Y3BiO4Se2 (#38) / PET-MAD-S 1.6 (machine-learned potential) / volume 17.8 Å³/atom
wurtzite AlSb / AM05 / volume 29.5 Å³/atom [expt.: AlSb (F-43m): volume 28.86 Å³/atom (diffraction)]
thiospinel CuTi2S4, biaxially strained by +2% in the (001) plane, cell otherwise fixed / r2SCAN / mean distance to the nearest neighbour 2.336 Å / shortest distance from Cu to its first shell of neighbours 2.284 Å / longest distance from Cu to its first shell of neighbours 2.284 Å
zinc-blende SiC, under an applied pressure of 4 GPa / PBE / lattice constant a 4.353 Å / density 3.229 g/cm³ / mean distance to the nearest neighbour 1.885 Å / shortest distance from Si to its first shell of neighbours 1.885 Å / longest distance from Si to its first shell of neighbours 1.885 Å / change in volume -1.801 % [expt.: SiC (3C, F-43m) at ambient pressure: density 3.2 g/cm³ (300 K); SiC (fcc, F-43m) at ambient pressure: a = 4.35 Å]
MgPb (Pmma), +3% biaxial strain in the (001) plane / PBEsol / volume 25.8 Å³/atom
iron iodide FeI2, two-dimensional crystal, -1.2% in-plane biaxial strain / HSE03 (remark: doubtful: this k-mesh is coarse for a metal) / work function 5.13 eV
cesium mercury telluride Cs2HgTe (#225) / vdW-DF-C09 / Poisson's ratio (Hill average) 0.306 / longitudinal speed of sound in a polycrystal 2.359 km/s / transverse speed of sound in a polycrystal 1.246 km/s / elastic Debye temperature 120.8 K
tin tungsten oxide SnWO5 (#26), +1.6% equibiaxial strain in (100) / PBE / volume 18.7 Å³/atom
manganese antimonide MnSb (#194) / LDA / magnetic moment 1.37 μB/atom [expt.: saturation moment per atom 1.75 μB (0 K)]
cadmium zinc oxide CdZnO2 (#156), +1.5% equibiaxial strain in (0001) / PET-OMat-S (machine-learned potential) / volume 14.9 Å³/atom
lanthanum yttrium aluminum oxide La2YAlO6 (#225) / PBEsol / formation energy -3.31 eV/atom
Mn2CoNi intermetallic (#47), +1% equibiaxial strain in (001) / LDA / magnetic moment 0.00 μB/atom
cubic BaTiO3 (Pm-3m), -1% uniaxial strain along [111] / r2SCAN / computed smallest direct gap 2.166 eV [expt.: unstrained BaTiO3 (Pm-3m): band gap 3.41 eV (thermal gap from high-temperature equilibrium conductivity (above 600 C), conductivity minimum vs PO2)]
AlB2-type TiB2 (P6/mmm), at 16 GPa / r2SCAN / lowest optical phonon at the zone centre (negative if imaginary) 560.3 cm⁻¹
ZrTi3Si4 (Cmc21), -3% biaxial strain in the (100) plane / PBE / density of states within about 0.4 eV of the Fermi level 0.372 states/eV per atom / energy relative to the unstrained cell 25.45 meV/atom / mean in-plane stress, positive in tension -9.147 GPa
B2NP (#156) / PET-OMAD-S (machine-learned potential) (remark: without LO-TO splitting) / highest zone-center phonon 964 cm-1
2H-CuInO2 (P63/mmc), +1% uniaxial strain along [0001] / PET-OMAD-S (machine-learned potential) / lowest optical phonon at the zone centre (negative if imaginary) 31.83 cm⁻¹
NiSi (Pmmn), -2.25% uniaxial strain along [100], other dimensions held / PET-OMat-S (machine-learned potential) / lowest optical phonon at the zone centre (negative if imaginary) 191.2 cm⁻¹
CoNi3Al4 intermetallic (#229) / LDA / density of states within about 0.2 eV of the Fermi level 0.645 states/eV per atom / largest spin moment on one atom 0.000 μB
indium sulfide InS (#62) / PBEsol / volume 23.3 Å³/atom [expt.: volume 23.28 Å³/atom (diffraction)]
CdZnTi2O6 (R3) / MACE-MPA-0 (machine-learned potential) / bulk modulus 157 GPa
Nb2CN (#44), -1.5% equibiaxial strain in (010) / PBE / lattice constant a 2.961 Å / lattice constant b 5.761 Å / lattice constant c 5.132 Å / density 8.035 g/cm³ / mean distance to the nearest neighbour 2.220 Å / shortest distance from C to its first shell of neighbours 2.226 Å
Na3Cl2Br (#71) / PBE / volume 24.4 Å³/atom
vanadium iron antimonide VFeSb (#216), constrained to the NbFeSb lattice / LDA / largest spin moment on one atom 0.000 μB
GeC (#8) / PBE / mean distance from the Ge site to its first shell of neighbours 2.211 Å
indium gallium aluminum phosphide InGa2Al2P5 (#44) / PET-OMat-S (machine-learned potential) / volume 21.9 Å³/atom
cristobalite-like GeSe2 (I-42d), -2.4% uniaxial strain along [100] / PBEsol / hole mass (harmonic mean over directions) 0.357 m_e / energy relative to the unstrained cell 0.799 meV/atom / uniaxial stress, positive in tension -0.339 GPa
alpha-quartz SiO2 / r2SCAN / volume 12.6 Å³/atom [expt.: volume 12.58 Å³/atom (diffraction)]
AuAg2In intermetallic (#156) / PET-OMat-S (machine-learned potential) / volume 19.6 Å³/atom
SrNi2Ge2 (I4/mmm) / PBE / volume 18.2 Å³/atom
lanthanum cobalt arsenide LaCo2As2 (#139), constrained to the LaCo2P2 lattice / PBEsol / mean distance to the nearest neighbour 2.417 Å / mean distance from the As site to its 4 nearest neighbours 2.264 Å
thallium copper oxide TlCuO (#67) / SevenNet-0 (machine-learned potential) (remark: doubtful: it relaxed to a cell whose proportions differ from the given one's by over 8%) / volume 20.1 Å³/atom